* WMo3N4 (space group P3m1), P3m1 order with 12% unlike pairs: LDA volume 10 Å³/atom
* indium gallium aluminum oxide (In2GaAlO6) (space group P-6m2), +2% (0001) biaxial strain: MACE-MPA-0 (machine-learned potential) lowest optical phonon at the zone centre (negative if imaginary) 87.32 cm⁻¹
* ZnCdGeO3 (space group P4mm): r²SCAN+rVV10 density of states within about 0.4 eV of the Fermi level 0.121 states/eV per atom
* ceria (space group I4_1/amd): PBE (remark: without LO-TO splitting) top optical phonon 457 cm-1; vs lab value: CeO2 (fluorite, Fm-3m): highest zone-centre phonon 465 cm⁻¹
* lithium zinc aluminum fluoride (LiZnAlF6) (space group P312): PBEsol static permittivity 7
* PZT 50/50 (space group P4/mmm), at 12 GPa: PBE hole mass (harmonic mean over directions) 0.428 m_e
* zinc-blende ScN (space group F-43m): GW (G0W0@PBE) calculated band gap 3.5 eV; vs lab value: ScN (Fm-3m): band gap 0.9 eV
* ordered Hg0.5Zn0.5Se (space group P3m1), with the lattice vectors of HgZnS2: PBEsol (remark: without LO-TO splitting) top optical phonon 264 cm-1